According to PET-MAD-S 1.6 (machine-learned potential), Cu6 Ti2 W1 in P6/mmm has a B0 of 151 GPa. Experimentally, unstrained ZnGeAs2 (I-42d) has a band gap of 1.15 eV. According to DD-r2SCANH, chalcopyrite ZnGeAs2 in I-42d (-3% uniaxial strain along [100], other dimensions held) has a calculated band-gap energy of 1.06 eV.